Task: estimate the optB88-vdW result for CaCN2 (calcium cyanamide) in R-3m (constrained to the CdCN2 lattice) (remark: without LO-TO splitting).
Answer: top zone-centre optical mode 2040 cm^-1
Measurements on unstrained CaCN2 (R-3m) find a highest zone-centre phonon of 2031 cm⁻¹ (powder, IR absorption).

Task: estimate the WC result for fluorite-type AuGa2 (pressure: 2.5 GPa) (remark: without LO-TO splitting).
Answer: top zone-centre optical mode 161 cm^-1

Q: What does PET-OMAD-S (machine-learned potential) give for NbZr2CN2 in P3m1 (remark: without LO-TO splitting)?
A: The top zone-centre optical mode is 619 cm^-1.

Q: What does DFT (PBEsol) give for Ta2WCN2 in P-6m2 (remark: without LO-TO splitting)?
A: The top zone-centre optical mode is 711 cm^-1.

Q: What does PET-OMAD-S (machine-learned potential) give for A15 V3Au in Pm-3n (remark: without LO-TO splitting)?
A: The top zone-centre optical mode is 253 cm^-1.

Q: What does r2SCAN meta-GGA give for NbTa2 in P-3m1 (on the lattice of NbMo2) (remark: without LO-TO splitting)?
A: The top zone-centre optical mode is 203 cm^-1.

Q: What does DFT (PBE) give for HfZrN2 in P-6m2 (remark: without LO-TO splitting)?
A: The top zone-centre optical mode is 632 cm^-1.

Task: estimate the PET-MAD-S 1.6+D3(BJ) (machine-learned potential) result for CdCl2 (cadmium chloride) in R-3m (+2.4% [11-20] uniaxial strain, lateral dimensions fixed) (remark: without LO-TO splitting).
Answer: top zone-centre optical mode 229 cm^-1